{"compound": "Sr₃Ti₂O₅F₄", "space_group": "I4/mmm, tetragonal", "method": "hybrid DFT (HSE06)", "high-frequency dielectric constant": 3.83, "index of refraction": 1.96, "optical birefringence": 0.258, "normal-incidence reflectivity from ε∞": 0.105, "αe [Å³ per formula unit]": 20.3}
{"compound": "CaSc2S4", "space_group": "Pnma", "system": "at 300 K", "method": "DFT (r2SCAN)", "κL ∥ a (within one 100 nm grain) [W m-1 K-1]": 1.6, "b-axis κph within one 100 nm crystallite [W m-1 K-1]": 4.4, "κL along c in a single 100 nm grain [W m-1 K-1]": 2.1}
{"compound": "CuZn₂MnSe₄", "space_group": "I4̄2m, tetragonal", "method": "DFT (r2SCAN)", "root-mean-square displacement of copper along the c axis at 298 K [Å]": 0.116, "rms vibrational amplitude of copper in a direction perpendicular to c at 298 K [Å]": 0.133, "root-mean-square displacement of zinc along the c axis at 298 K [Å]": 0.123, "rms vibrational amplitude of zinc in a direction perpendicular to c at 298 K [Å]": 0.122, "root-mean-square displacement of manganese along the c axis at 298 K [Å]": 0.109, "rms vibrational amplitude of manganese in a direction perpendicular to c at 298 K [Å]": 0.121}
{"compound": "delafossite CuAlO2", "space_group": "R-3m", "method": "hybrid DFT (HSE06)", "high-frequency dielectric constant": 4.58, "index of refraction": 2.14, "optical birefringence": 0.263, "normal-incidence reflectivity from ε∞": 0.132, "αe [Å³ per formula unit]": 5.14, "lab value": "electronic permittivity 5.1 (single crystal, in the basal plane, fit to refractive-index dispersion from interference fringes)"}
{"compound": "Ti₃C₂N", "space_group": "Immm, orthorhombic", "method": "DFT (r2SCAN)", "percentage lattice strain Δa/a at 1% volume dilatation": 0.33, "Δb/b (%) per 1% ΔV/V": 0.34, "percent change in lattice parameter c per 1% change in volume": 0.34}
{"compound": "Sr₂PtH₆", "space_group": "Cmce, orthorhombic", "system": "at 300 K", "method": "DFT (r2SCAN)", "frequency at 50% cumulative lattice thermal conductivity for 100 nm grains [1/cm]": 79, "frequency at 90% cumulative lattice thermal conductivity for 100 nm grains [1/cm]": 147}
{"compound": "CaLu₂O₄", "space_group": "Cmcm, orthorhombic", "system": "n-type carriers", "method": "HSE06 + spin-orbit coupling", "absolute Seebeck coefficient S(T = 600 K) at doping level N = 1e+18 cm⁻³ [μV K⁻¹]": -550, "absolute Seebeck coefficient S(T = 600 K) at doping level N = 1e+19 cm⁻³ [μV K⁻¹]": -353, "absolute Seebeck coefficient S(T = 600 K) at doping level N = 1e+20 cm⁻³ [μV K⁻¹]": -168, "absolute Seebeck coefficient S(T = 600 K) at doping level N = 1e+21 cm⁻³ [μV K⁻¹]": -47}
{"compound": "La₂Bi₂Ti₃O₁₂", "space_group": "Fmm2, orthorhombic", "method": "DFT (r2SCAN)", "highest polar longitudinal optical phonon frequency [1/cm]": 845}
{"compound": "HoZn₃", "space_group": "Pnma, orthorhombic", "method": "DFT (r2SCAN)", "superconducting Tc at mu* = 0.10 in the absence of 4f moments [K]": 0.64, "superconducting Tc at mu* = 0.16 in the absence of 4f moments [K]": 0.10}
{"compound": "Cu₂TiTe₃", "space_group": "C2/m, monoclinic", "method": "r2SCAN + spin-orbit coupling", "remark": "The undoped crystal's own electrons and holes change the coefficient by 10 μV/K or more up to 10²⁰ per cm³ at 300 K, up to 10²⁰ at 600 K and up to 10²⁰ at 900 K, and the second set's often at heavier doping and lower temperature too. Those values hang on the overlap, and on giving electrons and holes the same relaxation time. r2SCAN can close a real gap. HSE06 gives these bands a gap of 0.32 eV", "smallest principal value of intrinsic σ/τ at 300 K [×10¹⁸ per Ω m s]": 0.77, "smallest principal value of intrinsic σ/τ at 600 K [×10¹⁸ per Ω m s]": 2.3, "smallest principal value of intrinsic σ/τ at 900 K [×10¹⁸ per Ω m s]": 4.5}
{"compound": "MnZr(AsO₄)₂", "space_group": "I4̄m2, tetragonal", "method": "r2SCAN+U", "energy above the convex hull [meV atom⁻¹]": 0.0, "density [g/cm3]": 4.97}
{"compound": "GaHfSbO₆", "space_group": "P4₂nm, tetragonal", "method": "DFT (r2SCAN)", "remark": "signs depend on the cell's orientation", "piezoelectric charge coefficient d15 [pC/N]": -2.9, "piezoelectric charge coefficient d31 [pC/N]": -0.8, "piezoelectric charge coefficient d33 [pC/N]": 0.8}
{"compound": "Ba₇In(BO₃)₆", "space_group": "R3̄, rhombohedral", "method": "DFT (r2SCAN)", "root-mean-square displacement of oxygen along the c axis at 298 K [Å]": 0.105, "rms vibrational amplitude of oxygen in a direction perpendicular to c at 298 K [Å]": 0.116}
{"compound": "manganese thiochromite", "space_group": "C2/m, monoclinic", "method": "r2SCAN and PBEsol+U", "high-frequency dielectric constant": 10.6, "ionic dielectric constant": 5.86, "index of refraction": 3.26, "optical birefringence": 0.407, "normal-incidence reflectivity from ε∞": 0.281, "αe [Å³ per formula unit]": 22.2}
{"compound": "In2AlVO6", "space_group": "R3", "method": "r2SCAN+U", "maximum phonon wavenumber [1/cm]": 693, "highest zone-centre LO frequency [1/cm]": 682, "phonon band center [1/cm]": 374, "Debye temperature from the mean lattice vibrational frequency [K]": 717, "widest gap in the phonon density of states [1/cm]": 20, "ZPVE [meV atom⁻¹]": 69.5}
{"compound": "TiP₂O₆F₂", "space_group": "P3̄, trigonal", "system": "at 300 K", "method": "r2SCAN+rVV10", "cubic anharmonicity of the forces at classical thermal amplitudes as a percentage of the harmonic term": 13, "percentage contribution of four-phonon processes to the scattering of heat-carrying phonons": 22, "100 × κC/(κP + κC)": 9}
{"compound": "NaBa₃NbO₆", "space_group": "R3̄c, rhombohedral", "system": "at 600 K", "method": "DFT (r2SCAN)", "κL ∥ a (within one 100 nm grain) [W m-1 K-1]": 1.4, "b-axis κph within one 100 nm crystallite [W m-1 K-1]": 1.4, "κL along c in a single 100 nm grain [W m-1 K-1]": 1.6}
{"compound": "Hg₂PCl₂", "space_group": "C2/m, monoclinic", "method": "r2SCAN and r2SCAN+rVV10", "highest polar longitudinal optical phonon frequency [1/cm]": 361}
{"compound": "Na₂LiAlF₆", "space_group": "P2₁/c, monoclinic", "system": "valence-band holes", "method": "r2SCAN + spin-orbit coupling", "remark": "The holes are so heavy that they may hop rather than move in bands, which the calculation assumes", "absolute Seebeck coefficient S(T = 900 K) at doping level N = 1e+18 cm⁻³ [μV K⁻¹]": 951, "absolute Seebeck coefficient S(T = 900 K) at doping level N = 1e+19 cm⁻³ [μV K⁻¹]": 753, "absolute Seebeck coefficient S(T = 900 K) at doping level N = 1e+20 cm⁻³ [μV K⁻¹]": 555, "absolute Seebeck coefficient S(T = 900 K) at doping level N = 1e+21 cm⁻³ [μV K⁻¹]": 356}
{"compound": "ZnBeTe₂", "space_group": "Cm, monoclinic", "method": "r2SCAN and r2SCAN+rVV10", "index of refraction (polarization at polar angle 81° from z, azimuth 0° from x)": 2.706, "n (E ∥ b)": 2.709, "index of refraction (polarization at polar angle 9° from z, azimuth 180° from x)": 2.731}
{"compound": "strontium nitride chloride", "space_group": "R3̄m, rhombohedral", "method": "DFT (r2SCAN)", "high-frequency dielectric constant": 4.29, "ionic dielectric constant": 9.38, "index of refraction": 2.07, "optical birefringence": 0.095, "normal-incidence reflectivity from ε∞": 0.122, "αe [Å³ per formula unit]": 11.5}
{"compound": "MgAlBO4", "space_group": "Pnma", "system": "holes", "method": "r2SCAN + spin-orbit coupling", "absolute Seebeck coefficient S(T = 900 K) at doping level N = 1e+18 cm⁻³ [μV K⁻¹]": 826, "absolute Seebeck coefficient S(T = 900 K) at doping level N = 1e+19 cm⁻³ [μV K⁻¹]": 628, "absolute Seebeck coefficient S(T = 900 K) at doping level N = 1e+20 cm⁻³ [μV K⁻¹]": 430, "absolute Seebeck coefficient S(T = 900 K) at doping level N = 1e+21 cm⁻³ [μV K⁻¹]": 234}
{"compound": "Al2(SeO3)3", "space_group": "P63/m", "method": "DFT (r2SCAN)", "ΔEf [eV per atom]": -1.7}
{"compound": "WCo₇", "space_group": "P6̄m2, hexagonal", "method": "DFT (r2SCAN)", "percentage lattice strain Δa/a at 1% volume dilatation": 0.30, "percent change in lattice parameter c per 1% change in volume": 0.41}